DFT results

Crystal  Space group  System  measured  Functional  Remark  Result
monoclinic Hg3Ga3SbAs2Te3  Cm, no. 8  -  -  MACE-MPA-0 (machine-learned potential)  -  volume 31.0 Å³/atom
rhombohedral SnIn2S2Te2  R3m, no. 160  -  -  HSE  -  density of states within about 0.2 eV of the Fermi level 0.225 states/eV per atom
tetragonal Ag8Ga  I4/mmm, no. 139  -  -  SevenNet-l3i5 (machine-learned potential)  -  elastic constant C44 19.80 GPa; Poisson's ratio (Hill average) 0.413; longitudinal speed of sound in a polycrystal 3.329 km/s; transverse speed of sound in a polycrystal 1.281 km/s; elastic Debye temperature 165.5 K
monoclinic SrCaAl2Si2O8F2  C2, no. 5  -  -  GGA-PBEsol  -  static dielectric constant 9.9
trigonal GaAlTeS  P3m1, no. 156  (0001) in-plane biaxial strain of -0.8%  -  HSE06+D3(BJ)  -  calculated smallest direct gap 1.619 eV
tetragonal La5Ag  P4/mmm, no. 123  +3% biaxial strain in (110), no Poisson relaxation  -  PET-OMat-S (machine-learned potential)  without LO-TO splitting  highest zone-center phonon 88 cm-1
cubic CsRbHfCl6  F-43m, no. 216  -  -  AM05  doubtful  hole mass (harmonic mean over directions) 1.858 m_e
tetragonal LiBSe2  I-42d, no. 122  -  -  BLYP  -  lowest optical phonon at the zone centre (negative if imaginary) 94.29 cm⁻¹; mean electronic relative permittivity 5.971; long-wavelength refractive index (mean over directions) 2.444; birefringence (extraordinary less ordinary index) 0.053
trigonal MnSeF  P3m1, no. 156  shear strain of +1.5% between the [11-20] and [1-100] directions  -  MS-PBEl  -  magnetic moment 1.33 μB/atom
orthorhombic Ca3SiO  Imma, no. 74  (001) in-plane biaxial strain of +2%  unstrained Ca3SiO (Imma): band gap = 0.87 eV (powder, diffuse reflectance)  r2SCAN+D3(BJ)  -  calculated band gap 0.23 eV
LaInOSe2  Aem2  -  -  TM  -  volume 22.6 Å³/atom
zinc blende CdTe  F-43m, no. 216  ε_[111] = +1%, uniaxial  unstrained CdTe (F-43m): volume = 34.01 Å³/atom (diffraction)  GGA-PBEsol  -  volume 34.5 Å³/atom